Calculated properties

[DFT (PBEsol)] TaNbAsP in Pmm2: density of states within about 0.4 eV of the Fermi level = 0.230 states/eV per atom
[DFT (PBEsol)] Ga3AlO6 in R3, Ge_Ga (site 3 of 3), 1 in 12: substitution energy = 2.59 eV
[revPBE] WP2 in Cmc21: density of states within about 0.2 eV of the Fermi level = 0.180 states/eV per atom
[DFT (PBE)] Nb3O8 in Cmmm: volume = 12.4 Å³/atom
[WC] ZrTiO4 in P2/c, (001) surface, 5.1 Å film: electron affinity = 3.05 eV
[SevenNet-l3i5 (machine-learned potential)] wolframite-type ScTaO4 in P2/c: formation energy = -3.19 eV/atom
[DFT (PBEsol)] mitrofanovite Pt3Te4: density of states within about 0.4 eV of the Fermi level = 0.349 states/eV per atom
[DFT (PBEsol)] monoclinic Ga2O3, (100) slab, 6.0 Å film: electron affinity = 4.87 eV [lab value: electron affinity 4 eV (single crystal, (100) face, photoemission spectroscopy)]
[SevenNet-0 (machine-learned potential)] LiFeP in P4/nmm, (100) slab, 9.2 Å film: surface energy = 1.12 J/m2
[DFT-LDA] Si5C3Sn2 in Cm: density of states within about 0.4 eV of the Fermi level = 0.204 states/eV per atom
[DFT (PBEsol)] NbC, slab model of the (001) surface, about 11 Å thick, with Ta for the outermost Nb: density of states within about 0.2 eV of the Fermi level = 0.400 states/eV per atom
[r2SCAN meta-GGA] CoNiSi4 in R-3m, Pt_Co, 1 in 4 (remark: doubtful: it includes the strain energy of another functional's geometry): substitution energy = 0.47 eV
[revPBE] Al2PAs in R3m, (11-20) surface, 5.9 Å film: electron affinity = 5.03 eV
[PBE0@PBE] Ag2AlGaTe4 in I-4: theoretical band gap = 2.00 eV
[PBE+D3(BJ)] zinc blende ZnS, As_S, 1 in 16 (remark: doubtful: it includes the strain energy of another functional's geometry): substitution energy = 2.94 eV
[DFT (PBE)] Cs2HF in R-3m, (11-20) surface, 8.8 Å film: surface energy = 0.19 J/m2
[EAM (force field)] NiCu5 in P4/mmm: volume = 11.7 Å³/atom
[DFT-LDA] Sn3SSe5 in Cm, ultrathin sheet, 2 layers (remark: doubtful): electron effective mass = 0.30 m_e
[DFT (PBEsol)] LiCu2F5 in Cmcm, (001) surface, 9.7 Å film: work function = 7.39 eV
[rev-vdW-DF2] o-SiP, ultrathin sheet, 2 layers: hole mass (harmonic mean over directions) = 1.869 m_e
[DFT (PBE)] InTiAs2 in P3m1: magnetic moment = 0.21 μB/atom
[r2SCAN meta-GGA] Lu2Zn17 in R-3m: density = 8.389 g/cm³, mean distance to the nearest neighbour = 2.582 Å, lattice constant a = 8.812 Å, lattice constant c = 12.90 Å, mean distance from Lu to its 19 nearest neighbours = 3.218 Å [lab value: a = 8.922, c = 13.102 Å (diffraction structure determination)]
[SevenNet-0 (machine-learned potential)] tetragonal SrTiO3 in I4/mcm, neutral Vac_Ti, 40-atom cell, from the pure elements: formation energy = 14.17 eV
[DFT (PBE)] Cd2Zn3O5 in Cm, Cl_O (site 2 of 5), 1 in 15: lattice constant a = 11.64 Å, lattice constant b = 3.419 Å, lattice constant c = 8.521 Å, mean distance from the doped site to its 4 nearest neighbours = 2.558 Å, change in volume per atom = 3.870 %
[DFT (PBE)] TiTaNbC3 in I4mm, neutral Ta vacancy, 30-atom cell, from the pure elements (remark: doubtful: it includes the strain energy of another functional's geometry): formation energy = 5.38 eV
[r2SCAN meta-GGA] BaPbZrSnO6 in Pmm2: electron effective mass = 0.48 m_e
[DFT (PBEsol)] ScIn2GaO6 in R3, Al_Ga, 1 in 4: lattice constant a = 5.321 Å, lattice constant c = 14.19 Å, mean distance from the doped site to its 6 nearest neighbours = 1.960 Å, change in volume per atom = -0.792 %
[PBE0@PBE] WMoTe4 in Cm, ultrathin sheet, 2 layers (remark: doubtful): electron affinity = 3.18 eV
[LAK] Sn3Ge5Si4C4 in Cm (remark: doubtful: it includes the strain energy of another functional's geometry): formation energy = 0.36 eV/atom
[PET-OMat-S (machine-learned potential)] MnSb4 in C2/m: bulk modulus = 37 GPa
[SevenNet-l3i5 (machine-learned potential)] NiSi2 in Fm-3m, Co substituting for Ni, 1 in 8: substitution energy = -0.51 eV
[DFT (PBEsol)] w-BN in P6_3mc, (11-20) slab, 6.4 Å film: mean distance to the nearest neighbour = 1.490 Å, distance between the film's outermost nuclei = 5.013 Å, shortest distance between two atoms = 1.413 Å